We ran r2SCAN+rVV10 on rhombohedral aluminum carbide (R-3m) and found that its average volume per atom is 11.4 A^3/atom. When Al4C3 (R-3m) is measured, the volume is 11.42 Å³/atom (diffraction). We ran r²SCAN on In₄Rh₄Sc (R-3m) and found that its average volume per atom is 17.9 A^3/atom. When CaO₄Tl₂ (Cmcm) is calculated with r²SCAN, the average volume per atom is 13.9 A^3/atom. Experimentally, it has a volume of 13.72 Å³/atom (diffraction). We ran r2SCAN+rVV10 on TaO(AsO4) (P4/n) and found that its average volume per atom is 12.1 A^3/atom. We ran r2SCAN+rVV10 on BaPt (Cmcm) and found that its average volume per atom is 28.9 A^3/atom. In experiments on BaPt (P63/mmc), the volume is 30.01 Å³/atom (293 K, diffraction). We ran r²SCAN on La2HfSe5 (Pbam) and found that its average volume per atom is 26.0 A^3/atom. We ran r²SCAN on C₂ScTa (R-3m) and found that its average volume per atom is 11.7 A^3/atom. We ran r²SCAN on NpIr2Si2 (I4/mmm) and found that its average volume per atom is 16.8 A^3/atom.